Crystal, Space group, Theory, Remark, Static ε_r, measured
Na3AlF6, P21/c, HSEsol, -, 6.6, static permittivity 8.1 (cryolite)
magnesium aluminum oxide spinel, -, PBE0, -, 8.0, "static permittivity 8.4 (spinel, single crystal, 100 Hz to 100 kHz)"
scheelite-type calcium molybdenum oxide, I41/a, revPBE, -, 13.6, "static permittivity 10.79 (scheelite, tetragonal, ceramic, microwave dielectric measurement)"
DyFeO3, Pnma, DFT (PBEsol), -, 56.3, "static permittivity 24.2 (along b, 2 K, LCR meter at 27 kHz)"
Ba3MgTa2O9, P-3m1, r2SCAN+D3, -, 26.5, "static permittivity 25 (polycrystal, microwave permittivity)"
corundum-type Mg4Nb2O9, -, r2SCAN+rVV10, -, 12.9, "static permittivity 11 (corundum structure, microwave range)"
YGG (YGG), -, PBE0, -, 12.5, static permittivity 11.56 (microwave dielectric ceramic)
monazite samarium orthophosphate, -, DFT (LDA), -, 10.9, "static permittivity 11.1 (ceramic, microwave frequency)"
hexagonal perovskite Ba5Ta4O15, -, r2SCAN+D3, -, 35.5, "static permittivity 30 (ceramic, microwave frequency)"
MgTe2O5, Pbcn, PBE+D3, -, 16.0, "static permittivity 10.5 (ceramic, at 5.3 GHz)"
fluorite cadmium(II) fluoride, Fm-3m, PBE+D3, -, 9.1, "static permittivity 8.33 (300 K, at 0.1-10 MHz)"
Mg2Si (dimagnesium silicide), Fm-3m, PBE0, -, 19.7, static permittivity 20
MnWO4, P2/c, PBE+D3, D3 may have made this false, 20.3, "static permittivity 19.3 (298 K, eps11 component, 5-500 kHz)"
rock-salt NaF, Fm-3m, revPBE, -, 6.4, static permittivity 5.05
wurtzite cadmium(II) sulfide, -, DFT (PBEsol), -, 9.6, static permittivity 8.9 (300 K)
rock-salt calcia, Fm-3m, revPBE, -, 18.0, "static permittivity 11.8 (ceramic, at 1 MHz)"
ZrSe3 (zirconium triselenide), P21/m, RPBE, -, 10.7, -
beta-cadmium diphosphide, P43212, PBE+D3, -, 11.5, -
wurtzite zinc(II) sulfide, P63mc, DFT (PBE), -, 9.2, "ZnS (F-43m): static permittivity 8.9 (300 K, oscillator fit to infrared reflectivity)"
KI, Fm-3m, DFT (r2SCAN), -, 5.0, "static permittivity 5 (298 K, at 94 GHz)"
CoNb2O6, Pbcn, hybrid DFT (HSE06), -, 24.2, "static permittivity 33 (298 K, component 33, at 5-500 kHz)"
rock-salt calcium sulphide, Fm-3m, r2SCAN+D3, -, 10.5, static permittivity 9.3
B1 rubidium chloride, -, RPBE, -, 6.8, "static permittivity 4.77 (NaCl structure, 200 K)"
perovskite barium zirconium trisulfide, -, r2SCAN+rVV10, -, 61.5, "static permittivity 80 (distorted perovskite (GdFeO3 type), single crystal, impedance spectroscopy)"
B1 lead(II) selenide, -, PBE+D3, -, 146.0, static permittivity 210 (298 K)
Bi4O3(BO3)2, P21/c, HSE06+D3, -, 40.0, -
scheelite-type strontium molybdate(VI), I41/a, DFT (PBE), -, 10.3, "static permittivity 9.49 (ceramic, microwave frequency)"
MgGa2S4, C2/c, r2SCAN0, -, 8.8, -
dysprosium gallium garnet (DGG), -, RPBE, -, 15.7, "static permittivity 12.15 (ceramic, at 14.6 GHz)"
tetragonal zinc difluoride, -, B3LYP, -, 7.9, -
dolomite calcium magnesium dicarbonate, R-3, r2SCANh, -, 7.3, "static permittivity 6.8 (dolomite, at GHz frequency)"
rock-salt strontia, Fm-3m, r2SCANh, -, 16.3, "static permittivity 13.3 (273 K, dielectric measurement at 2 MHz)"